DFT results

Within LAK, PbCdSSe (space group Pmm2, #25) is found to have a calculated band gap of 1.4 eV.
Within PBEsol0, 3C-SiC is found to have a calculated band gap of 2.9 eV. In the lab, it shows a band gap of 2.42 eV (cubic).
Within GW (G0W0@PBE), SnSrNa₂O₄ (space group P6̄m2, #187) (+1.6% axial strain in the [0001] direction) is found to have a calculated band gap of 1.9 eV.
rock-salt CsI was studied in GLLB-SC, where its calculated band gap equals 7.5 eV. When CsI (Pm-3m) is measured, the band gap is 6.4 eV (host lattice of activated phosphor).
PbGeTi₂O₆ (space group P4/mmm, #123) (fixed PbGeHf₂O₆ cell) was studied in DFT (PBEsol), where its calculated band gap equals 1.6 eV.
Within DFT (LDA), GeTiCSn (space group R3m, #160) is found to have a calculated band gap of 0.0 eV.
Within DFT (LDA), Sn₂Si₃C₄Ge (space group P3m1, #156) (biaxial ε_∥ = -1.5%, (0001) plane) is found to have a calculated band gap of 0.0 eV.
AlN (space group P-6m2) was studied in GW (G0W0@PBE), where its calculated band gap equals 1.1 eV. Experimentally, AlN (phase not stated) has a band gap of 6.0 eV (gate dielectric).
Within DFT (PBE), TiZrN₂ (space group P4/mmm, #123) (+2.4% equibiaxial strain in (001), other strain components zero) is found to have a calculated band gap of 0.0 eV.
Within LDA (VWN), Ga₂TeSe (space group R3m, #160) is found to have a calculated band gap of 0.2 eV. In the lab, GaTe0.5Se0.5 (alloy, monoclinic, C2/m) shows a band gap of 1.8 eV (nanostructure, photoluminescence).
FeMn (space group P4/nmm, #129) (biaxial ε_∥ = -1.5%, (001) plane) was studied in DFT (PBEsol), where its calculated band gap equals 0.0 eV.
GdY (space group R-3m) was studied in DFT (PBE) (remark: not the ground state), where its calculated band gap equals 0.0 eV.
Within DFT (r2SCAN), Co₂LiNaO₄ (space group Pmm2, #25) (-2.4% axial strain in the [001] direction) is found to have a calculated band gap of 0.2 eV.
Within DFT (r2SCAN), Cs6ZnSnTe6 (space group Cm) is found to have a calculated band gap of 1.4 eV.
A two-dimensional crystal of WTe₂ (in-plane ε_xx = ε_yy = +0.8%) was studied in DFT (PBE), where its calculated band gap equals 0.0 eV.
Within hybrid DFT (HSE06), WTiO₅ (space group Pmn2₁, #31) (biaxial ε_∥ = +1.6%, (001) plane) is found to have a calculated band gap of 2.7 eV.
Within RPBE, 2H-GaCuO₂ (+3% equibiaxial strain in (0001), other strain components zero) is found to have a calculated band gap of 0.8 eV. Experimentally, unstrained GaCuO2 (delafossite) has an optical gap of 3.6 eV (direct absorption edge).
Within GW (G0W0@PBE), PtLi₂H₄ (space group I4/mmm, #139) is found to have a calculated band gap of 3.3 eV.
NbTaLi₂O₆ (space group R3, #146) (at p = 2 GPa) was studied in DFT (LDA), where its calculated band gap equals 3.5 eV.
Within vdW-DF-cx, W4S5Te3 (space group P3m1) (+1% uniaxial strain along [1-100]) is found to have a calculated band gap of 0.0 eV.
Within DFT (r2SCAN), Ni4Bi3Sb (space group P-3m1) (P-3m1 order with 25% unlike pairs) is found to have a calculated band gap of 0.0 eV.
Within HSE06@PBE, Ga₈P₅As₃ (space group Pm, #6) (biaxial ε_∥ = +1.5%, (100) plane) is found to have a calculated band gap of 1.5 eV.
tetragonal perovskite TiPbO₃ was studied in GW (G0W0@LDA), where its calculated band gap equals 3.6 eV.
Al2MoO6 (space group P-31m) was studied in HSE06@PBE, where its calculated band gap equals 3.4 eV.